compound, space group, system, method, result, expt.
B7N5P2, "R3m, No. 160", +1.5% biaxial strain in the (11-20) plane, DFT-PBEsol, computed band-gap energy 0.0 eV, -
AgBiSiSe4, P1, -, DFT-PBEsol, average electron effective mass 0.55 m_e, -
Na2SiSe3, "Cmc21, No. 36", -0.5% biaxial strain in the (001) plane, DFT-HSE06, cell volume per atom 28 Å3/atom, -
LiBC4N4, P-43m, -, DFT-r2SCAN, cell volume per atom 16 Å3/atom, -
C26H10F4S4, P21/c, -, HSE06+D3(BJ), cell volume per atom 11 Å3/atom, "volume 11.46 Å³/atom (113 K, diffraction)"
Al2NiCo, "Pmma, No. 51", +1% biaxial strain in the (010) plane, vdW-DF-cx, N(E) within ~0.2 eV of EF 0.527 states/eV per atom, -
ordered Hg0.4Mg0.6S0.2Se0.8, "R3m, No. 160", -, DFT-r2SCAN, formation enthalpy -1.0 eV per atom, -
Li3AuI4, Amm2, -, DSH, computed direct band gap 4.043 eV, -